DFT-r2SCAN run on VCo5PdPt (space group Amm2) finished: volume per atom = 12.2 A^3/atom
DFT-r2SCAN run on Rb2O2 (space group P-62m) finished: volume per atom = 21.0 A^3/atom
DFT-r2SCAN run on KIO4 (space group P2/c) finished: formation enthalpy = -0.71 eV per atom [observed: KIO4 (I41/a): formation enthalpy = -467.2 kJ/mol (298 K)]
DFT-HSE06 run on CaW2O7 (space group P312) finished: calculated smallest direct band-gap energy Eg,dir = 6.17 eV, mass per unit volume = 3.71 g/cm^3, signed distance to the hull of all other phases (positive above) = 59 meV per atom
DFT-r2SCAN run on SrB2O4 (space group C2/c) finished: volume per atom = 12.3 A^3/atom [observed: SrB2O4 (Pbcn): volume = 12.26 Å³/atom (293 K, diffraction)]
r2SCAN+rVV10 run on Cs2Te (space group P6_3/mmc) finished: volume per atom = 46.8 A^3/atom
DFT-r2SCAN run on ordered Hg0.5Cd0.5O (space group C2/m) finished: volume per atom = 16.2 A^3/atom [observed: volume = 15.04 Å³/atom (diffraction)]
DFT-r2SCAN run on LiBaP7 (space group Ama2) finished: mass per unit volume = 2.66 g/cm^3, signed distance to the hull of all other phases (positive above) = 33 meV per atom, cohesive energy = 3.56 eV per atom
DFT-r2SCAN run on Mg5Mn2O8 (space group Immm) (remark: the magnetic order is undecided) finished: total magnetic moment per atom = 0.00 μ_B/atom
r2SCAN+U run on MnPd2F6 (space group P2_1/c) finished: volume per atom = 13.7 A^3/atom
DFT-PBEsol run on ThPtGe (space group P6_3mc) finished: mass per unit volume = 13.07 g/cm^3, DOS at EF = 0.24 per eV per atom
r2SCAN+rVV10 run on Sr2HfSe4 (space group Pbam) finished: total magnetic moment per atom = 0.00 μ_B/atom
DFT-HSE06 run on Si2N3H (space group Cmc2_1) finished: volume per atom = 10.0 A^3/atom
DFT-PBEsol run on AlVO4 (space group F-43m) finished: formation enthalpy = -2.64 eV per atom
r2SCAN+rVV10 run on B2SeS2 (space group Cm) finished: volume per atom = 19.2 A^3/atom
DFT-r2SCAN run on MgScTe2 (space group R3m) (remark: the magnetic order is undecided) finished: highest magnetic moment on any atom = 0.50 μB, saturation magnetisation μ_0M_s = 0.10 T, Fermi-level spin polarization magnitude = 35 %, energetic preference for ferromagnetism over the lowest-lying alternative ordering = 4 meV per magnetic atom
DFT-r2SCAN run on Sr2Pm4H2O7 (space group C2/m) (remark: 4f levels left out) finished: calculated Eg = 3.21 eV
DFT-r2SCAN run on Hf6Rh16Si7 (space group Fm-3m) finished: formation enthalpy = -1.00 eV per atom
DFT-HSE06 run on CsHg2Br5 (space group I4/mcm) finished: calculated Eg = 2.95 eV
r2SCAN+U run on SrCaMo2O6 (space group P21/m) finished: mass per unit volume = 5.54 g/cm^3, signed distance to the hull of all other phases (positive above) = 14 meV per atom
DFT-HSE06 run on ordered MgHf0.5Ti0.5N2 (space group R-3m) finished: calculated Eg = 1.66 eV
r2SCAN+rVV10 run on Sr4BiNTe (space group I4mm) finished: formation enthalpy = -1.34 eV per atom
DFT-PBE run on RbMnCrF6 (space group Imma) finished: total magnetic moment per atom = 0.00 μ_B/atom
r2SCAN+rVV10 run on galena (PbS) finished: bulk modulus K = 61 GPa [observed: bulk modulus = 52.8 GPa]